Within DFT (PBE), AlCoFe2 (P4/mmm) is found to have a ΔHf of -0.21 eV/atom.

Experiment gives HfLi2N2 (P-3m1) a = 3.253, c = 5.457 Å (hexagonal). Within DFT (PBE), HfLi2N2 (P-3m1) is found to have a volumetric mass density of 7.253 g/cm³, an average nearest-neighbor distance ⟨dNN⟩ of 2.112 Å, a unit-cell parameter a of 3.264 Å, a c lattice constant of 5.468 Å and an average nearest-neighbor distance at the 6-coordinate Hf site of 2.240 Å.

Within DFT (PBE), Ge4Si3Sn (Amm2) (under an applied pressure of 2 GPa) is found to have a unit-cell parameter a of 4.027 Å, a unit-cell parameter b of 8.076 Å, a c lattice constant of 11.41 Å, a volumetric mass density of 4.417 g/cm³, an average nearest-neighbor distance ⟨dNN⟩ of 2.434 Å and a shortest Ge nearest-neighbour distance of 2.387 Å.

NaPb (P4/mmm) was studied in DFT (PBEsol), where its frequency of the lowest Γ-point optical mode (negative values denote imaginary frequencies) equals 101.7 cm-1.

AlCu (P4/mmm) (+2.25% biaxial strain parallel to (001)) was studied in DFT (PBEsol) (remark: doubtful), where its strain energy Es equals 6.163 meV per atom.

Within PBE0@PBE, Cl2KTl (P-3m1) is found to have a calculated band-gap energy of 5.35 eV.

Within AM05, NaCl-type CHf (remark: doubtful: the differences between the cells may be largely numerical noise or rounding; without LO-TO splitting) is found to have a highest phonon wavenumber at q = 0 (without LO–TO splitting) of 457 cm-1.

Within HSE06@PBE, Hf3GeO8 (P-43m) is found to have a calculated band-gap energy of 6.22 eV.

Within DFT-LDA, half-Heusler ErNiSb is found to have a magnetization M of 0.92 μ_B/atom.

When Sr3Ti2O7 (I4/mmm) is measured, the volume is 12.92 Å³/atom (diffraction). Ruddlesden–Popper Sr3Ti2O7 (I4/mmm) was studied in r2SCAN meta-GGA, where its average volume per atom equals 12.9 Å³/atom.

Al2NiPt (P4/mmm) (under +1.12% shear between [010] and [001]) was studied in DFT (PBEsol) (remark: without LO-TO splitting), where its highest phonon wavenumber at q = 0 (without LO–TO splitting) equals 385 cm-1.

Al3GaN4 (P-43m) (-3% biaxial strain parallel to (001)) was studied in DFT (PBEsol), where its frequency of the lowest Γ-point optical mode (negative values denote imaginary frequencies) equals 240.5 cm-1 and its direction-averaged optical dielectric constant equals 4.856.